compound, symmetry, functional, volume per atom [Å3/atom], lab value
D1a WNi₄, -, SevenNet-0 (machine-learned potential), 11.7, volume 11.67 Å³/atom (diffraction)
Ba₂SrCa₁₅, #12, r²SCAN, 46.0, -
MgCdSSe, P3m1, r2SCAN+D3(BJ)-ATM, 25.4, -
ordered Ge₀.₅Si₀.₅O₂, #5, MACE-MPA-0 (machine-learned potential), 16.5, -
SiO₂, #33, non-SCC DFTB (tight binding), 13.9, SiO2 (P3221): volume 12.56 Å³/atom (diffraction)
SrCu₂As₂, #139, PBEsol, 18.5, -
bcc W, -, PBE, 16.1, volume 15.85 Å³/atom (diffraction)
InGa₂Al₃P₆, #8, GFN1-xTB (tight binding), 22.4, -